crystal; space group; case; functional; remark; result; measured
GeNi2Si; Pmm2, #25; -; DFT (PBEsol); -; "DOS near EF (about ±0.2 eV) 0.295 states/eV per atom; avg. Fermi velocity vF 5.890 10⁵ m/s; G_Hill 63.16 GPa; VRH Young's modulus 168.9 GPa; directionally averaged bare plasma frequency 5.340 eV; (ρλ)_avg over directions 12.62 10⁻¹⁶ Ω m²"; -
Ca4SeTe3; Pm-3m, #221; -; DFT (PBEsol); -; "direction-averaged hole mass mh (harmonic mean) 0.309 mₑ; G_Hill 27.25 GPa; VRH Young's modulus 67.42 GPa; highest phonon frequency at q = 0 for the cell used in the calculation 191.8 cm⁻¹; mixing enthalpy with respect to Fm-3m CaSe and Fm-3m CaTe 31.85 meV per atom; Poisson's ratio from the Hill-averaged bulk and shear moduli 0.237"; -
Al3Sc; Pm-3m, #221; at the lattice parameters of RhAl3; PW91; doubtful; avg. Fermi velocity vF 8.535 10⁵ m/s; -
CdF6Pd; R-3, #148; -; DFT (PBEsol); doubtful; direction-averaged CLTE at 300 K 16.32 ppm/K; -
Ga; Cmce, #64; under uniaxial strain of +1% in the [100] direction; DFT (PBEsol); doubtful: the k-mesh, or the interpolation on it, may be too coarse; "total energy per atom referenced to zero strain 0.224 meV per atom; axial stress under uniaxial loading (tensile positive) 0.608 GPa"; -
normal spinel Al2MgO4; -; -; DFT-LDA; -; me* 0.38 mₑ; -
infinite-layer CaCuO2; -; -1% biaxial strain parallel to (100); DFT (PBEsol); -; "λ 0.110; electronic mean free path at T = 300 K 31.21 nm"; -
cubic perovskite KO3Ta; -; +1.5% biaxial strain parallel to (001); DFT (PBEsol); -; calculated minimum vertical band gap 2.627 eV; unstrained KO3Ta (Pm-3m): smallest direct gap = 4.35 eV (single crystal, spectroscopic ellipsometry)
4H-Ag; -; -3% biaxial strain parallel to (0001); DFT (PBE); -; cell volume per atom 17.2 Å^3/atom; unstrained Ag (P63/mmc): volume = 18.04 Å³/atom (diffraction)
AlCu; Pmmn, #59; -; DFT (PBEsol); -; ΔEf -0.16 eV/atom; AlCu (η2, C2/m): formation enthalpy = -39.9 kJ/mol
BaSr3; Fm-3m, #225; -; DFT (PBEsol); -; "DOS near EF (about ±0.4 eV) 1.368 states/eV per atom; G_Hill 6.50 GPa; VRH Young's modulus 16.48 GPa; highest phonon frequency at q = 0 for the cell used in the calculation 100.2 cm⁻¹; ΔE_mix vs. Im-3m Ba and Im-3m Sr 4.921 meV per atom; Poisson's ratio from the Hill-averaged bulk and shear moduli 0.267"; -
CInLu3; Pm-3m, #221; -; DFT (PBEsol); -; bulk elastic modulus 94 GPa; -
AlN2Sc; P-4m2, #115; -; PET-OMat-S (machine-learned potential); -; ΔEf -1.45 eV/atom; -
NiCuSn; P3m1; -; DFT (PBEsol); -; "DOS near EF (about ±0.2 eV) 0.561 states/eV per atom; avg. Fermi velocity vF 5.688 10⁵ m/s; directionally averaged bare plasma frequency 6.330 eV; in-plane Drude plasma frequency 6.350 eV; Drude plasma frequency for light polarized along c 6.290 eV; (ρλ)_avg over directions 8.262 10⁻¹⁶ Ω m²"; -
powellite (CaMoO4); -; -; PET-OMAD-S (machine-learned potential); -; "C44 32.68 GPa; Poisson's ratio from the Hill-averaged bulk and shear moduli 0.311; longitudinal acoustic velocity (polycrystalline average) 5.434 km s⁻¹; isotropic aggregate VS 2.847 km s⁻¹; Debye characteristic temperature from elastic data 405.7 K"; C44 = 36.9 GPa (tetragonal 4/m, single crystal), Poisson's ratio = 0.291 (293 K, Hill average from single-crystal elastic constants), longitudinal speed of sound = 5.634 km/s (293 K, Hill average from single-crystal elastic constants), transverse speed of sound = 3.06 km/s (293 K, Hill average from single-crystal elastic constants), Debye temperature = 432.8 K (298 K, from elastic constants, Hill average from single-crystal elastic constants, ultrasonic pulse)
MgO2Zn; P3m1, #156; -2% biaxial strain parallel to (0001); DFT (PBEsol); -; "lattice parameter a 3.200 Å; unit-cell edge length c 5.236 Å; mass per unit volume 4.352 g cm⁻³; mean NN distance 1.957 Å; minimum first-shell distance around Zn 1.967 Å; first-shell Zn bond distance (max.) 1.969 Å"; -
GeSiTa; I4mm, #107; -; DFT (PBEsol); -; "300 K lattice-scattering resistivity in the basal plane 9.108 micro-ohm cm; phonon-limited resistivity along the c axis at 300 K 12.46 micro-ohm cm; λ 0.274; electronic mean free path at T = 300 K 13.74 nm"; GeSiTa (P6222): resistivity = 60 μΩ cm (298 K)
rock-salt FLi; -; -; DFT (PBE); -; bulk elastic modulus 67 GPa; bulk modulus = 64.3 GPa (B1 (rock salt), ultrasonic measurement)
CMo2Si; P-6m2, #187; -; SevenNet-l3i5 (machine-learned potential); -; cell volume per atom 12.7 Å^3/atom; -
WTaCSi; P3m1; -; DFT (PBEsol); -; calculated band-gap energy 0.00 eV; -
Ag2IrY3; P-3m1, #164; -; DFT (PBEsol); -; cell volume per atom 21.5 Å^3/atom; -
Ti2PtAl; I4/mmm; -; DFT-LDA; doubtful: it includes the strain energy of another functional's geometry; ΔEf -0.75 eV/atom; -
β-Sn; I41/amd; at 4 GPa; PW91; -; "DOS near EF (about ±0.2 eV) 0.465 states/eV per atom; avg. Fermi velocity vF 13.01 10⁵ m/s; directionally averaged bare plasma frequency 9.217 eV; in-plane Drude plasma frequency 9.510 eV; Drude plasma frequency for light polarized along c 8.603 eV; (ρλ)_avg over directions 8.293 10⁻¹⁶ Ω m²"; -
sphalerite SeZn; -; under uniaxial strain of +1% in the [001] direction; DFT (PBEsol); -; me* 0.09 mₑ; unstrained SeZn (F-43m): electron mass = 0.13 m_e